La$_{16}$Pd$_{15}$GeSb$_{32}$ (I$\bar{4}$2m)
functional: r²SCAN+rVV10
average volume per atom: 25.6 Å^3/atom

BaCu2S2 (I4/mmm)
functional: r²SCAN+rVV10
density: 5.81 g/cm3
formation energy ΔE$_{cp}$ relative to the most competing phases: 8 meV atom⁻¹
cohesion energy: 4.46 eV per atom

Ta$_2$Nb$_2$Ru(110) (I4/mmm)
functional: the study of adsorption in HSE06 (starting from r²SCAN's structures)
E$_{ad}$ of H using HSE06: -1.171 eV

La$_2$Rh$_3$Sn$_5$ (Ibam)
functional: r²SCAN+rVV10
average volume per atom: 22.5 Å^3/atom
lab value: volume 22.12 Å³/atom (diffraction)

Ag$_{16}$In$_{15}$TaTe$_{24}$Se$_8$ (P1)
functional: r²SCAN+rVV10
remark: the magnetic order is undecided
magnetic moment per atom: 0.03 μ_B/atom

Pb$_3$SnTe$_4$ (R$\bar{3}$m)
functional: the study of doping limits (r²SCAN+rVV10, against HSE06's band edges)
p-type doping limit relative to the valence band maximum: -0.30 eV
n-type Fermi-level limit below E$_C$: 0.29 eV

Ca7Pd8GeTe8O48 (P3)
functional: r²SCANh
magnetic moment per atom: 0.00 μ_B/atom

Sc4CS2 (R-3m)
functional: r2SCAN
formation energy: -1.46 eV per atom

MnCo$_2$Sn$_3$ (Cmmm)
functional: r2SCAN
formation energy: -0.01 eV per atom

MnFe$_3$O$_5$(130) (Cmcm)
functional: r²SCAN+U
ΔE_H* (anion site): -0.71 eV

fcc copper(111)
functional: RPBE
remark: relaxed again to a volume 9% larger than its try's
adsorption energy of atomic hydrogen at the GGA-RPBE level: -0.09 eV
adsorption energy of OOH calculated with the RPBE functional: 3.693 eV
RPBE adsorption energy difference ΔE_H − ΔE_OOH: -3.79 eV

Cu$_3$AsS$_4$(331) (P$\bar{4}$3m)
functional: r2SCAN
surface energy γ: 0.33 J m-2

Rh$_2$Ir$_3$(105) (I4/mmm)
functional: r2SCAN
energy of hydrogen adsorption with the regularized-restored SCAN (r²SCAN) functional: -0.57 eV
energy of sulfur adsorption with the regularized-restored SCAN (r²SCAN) functional: -2.483 eV
E$_{ads}$(H) − E$_{ads}$(S) (r2SCAN): 1.92 eV

Sc$_4$GaS$_3$(100) (I4/mmm)
functional: r2SCAN
surface energy γ: 0.74 J m-2

Cs$_2$CaCl$_4$ (I4/mmm)
functional: HSE06
remark: with a line 85% as strong at 65 cm⁻¹
wavenumber of the strongest Raman band above 50 cm⁻¹ at the HSE06 level: 185 cm⁻¹

Y4ZnSi3 (Pmm2), interstitial P
functional: r2SCAN
E$_b$ of one added P atom: 0.63 eV
partial atomic volume of a single added P atom: 15.3 Å³
change in total cell magnetisation on addition of one phosphorus atom: 0.12 μB

Cd$_7$Ga (P$\bar{6}$m2)
functional: r2SCAN
B$_0$: 47 GPa

DyVO$_3$ (Pnma)
functional: r2SCAN
G-modulus: 93 GPa
Young's modulus of elasticity: 242 GPa

anti-ThCr2Si2-type La$_2$BiO$_2$
functional: r2SCAN
density: 7.28 g/cm3
formation energy ΔE$_{cp}$ relative to the most competing phases: -101 meV atom⁻¹
cohesion energy: 6.09 eV per atom
Fermi-level density of states: 0.15 per eV per atom

Cu$_{16}$Cd$_7$SnSi$_8$Se$_{24}$S$_8$ (Cm)
functional: HSEsol
magnetic moment per atom: 0.00 μ_B/atom

Cs$_3$BP$_2$(11$\bar{1}$) (C2/c)
functional: r2SCAN
ionization energy: 2.71 eV

ordered BaHf$_{0.5}$Ti$_{0.5}$O$_3$ (P4mm), neutral missing Hf atom, hafnium chemical potential at its upper limit
functional: r2SCAN
E$_f$: 15.46 eV

Pr$_2$CuS (Pnma), ISPIN = 1
functional: r2SCAN
average volume per atom: 24.9 Å^3/atom

eta-Hf$_3$N$_2$
functional: r2SCAN
surface energy of the most stable facet and termination: 1.81 J m-2
work function of the most stable termination of the lowest-energy surface: 3.27 eV